Computed values

## orthorhombic TaPt2 (Cmcm)
AM05 results
volume: 15.7 Å³/atom
expt.: volume 15.90 Å³/atom (diffraction)

## stannite BeCu2SnSe4 (I-42m)
GGA-PBEsol results
volume: 21.1 Å³/atom

## orthorhombic LaLu3Te4F4 (Imm2)
r2SCAN+D3(BJ)-ATM results
volume: 21.0 Å³/atom

## cubic HfAuAl (F-43m)
PET-OMAD-S (machine-learned potential) results
volume: 20.1 Å³/atom

## monoclinic Co2SbAsS2 (P21), +2% axial strain in the [001] direction
HSE06 results
volume: 15.6 Å³/atom

## tetragonal LiCuHgPbTe4 (I-4)
SOGGA results
volume: 31.1 Å³/atom

## NaGaIn2I6 (R-3)
PET-MAD-S 1.6 (machine-learned potential) results
volume: 39.2 Å³/atom

## WMo3C4 (Pmm2)
r²SCAN results
volume: 10.4 Å³/atom

## In3Bi2 (P-3m1)
HSE06 results
volume: 32.7 Å³/atom

## Ba2PtH4 (I4/mmm)
HSE06 results
volume: 17.6 Å³/atom

## orthorhombic hafnium germanate (HfGeO4) (Cmmm), (001) plane strained biaxially by +2%
GGA-PBEsol results
volume: 11.3 Å³/atom
expt.: unstrained HfGeO4 (I41/a): volume 10.34 Å³/atom (diffraction)

## VNi2Ga (P4/mmm)
LDA results
volume: 11.4 Å³/atom
expt.: VNi2Ga (Fm-3m): volume 12.23 Å³/atom (diffraction)

## monoclinic SrZn2Cl6 (C2/m)
GGA-PBEsol results
volume: 28.0 Å³/atom

## monoclinic silver plumbite (Ag2PbO2) (C2/c), (010) plane strained biaxially by -1.2%
PET-OMat-S (machine-learned potential) results
volume: 18.4 Å³/atom
expt.: unstrained Ag2PbO2 (C2/c): volume 17.34 Å³/atom (diffraction)

## rhombohedral Sr3TaVO8 (R3m)
TM results
volume: 14.8 Å³/atom

## orthorhombic lead(II) titanate (PbTiO3) (Imma)
SevenNet-0 (machine-learned potential) results
volume: 13.8 Å³/atom
expt.: PbTiO3 (P4mm): volume 12.67 Å³/atom (158 K, diffraction)

## trigonal CaMg2Bi2 (P-3m1), under an applied pressure of 1 GPa
r2SCAN-L results
volume: 29.0 Å³/atom
expt.: CaMg2Bi2 (P-3m1) at ambient pressure: volume 29.76 Å³/atom (diffraction)

## rhombohedral Sn2SiGe2 (R3m)
PET-OMat-S (machine-learned potential) results
volume: 28.0 Å³/atom

## hexagonal bismuth selenide bromide (BiSeBr) (P63mc), (0001) plane strained biaxially by +2.25%
vdW-DF3-opt1 results
volume: 31.6 Å³/atom

## ScZnAlO4 (R3m), +2.4% uniaxial strain along [0001]
MACE-MPA-0 (machine-learned potential) results
volume: 11.3 Å³/atom

## tetragonal BaMgAl (I4/mmm)
HSEsol results
volume: 31.1 Å³/atom

## trigonal Ba2MgS3 (P-3m1)
r²SCAN results
volume: 27.4 Å³/atom

## RbNaCdSe2 (I-4m2)
SevenNet-0+D3(BJ) (machine-learned potential) results
volume: 28.3 Å³/atom

## Zr2CuB2 (Cmmm)
PET-OMAD-S (machine-learned potential) results
volume: 12.9 Å³/atom

## monoclinic RhCu5 (P2/m)
N12 results
volume: 12.0 Å³/atom

## tetragonal MgAg2SnTe4 (I-4)
r²SCAN results
volume: 33.6 Å³/atom

## Ta4RhAu3 (I4/mmm)
PET-OMat-S (machine-learned potential) results
volume: 17.1 Å³/atom

## tetragonal Ag2BaSrSb2 (P-4m2)
HSE06 results
volume: 33.8 Å³/atom

## tetragonal MnGaSi (I4/mmm), (001) plane strained biaxially by +1%
GGA-PBEsol results
volume: 13.3 Å³/atom

## AgAu2TeSe3I (Cm), +3% uniaxial strain along [001]
r2SCAN+SOC results
volume: 29.4 Å³/atom

## cubic LaSn3P4 (Pm-3m)
r²SCAN results
volume: 23.6 Å³/atom

## monoclinic ScInZr4N6 (C2/m)
PET-OMat-S (machine-learned potential) results
volume: 12.2 Å³/atom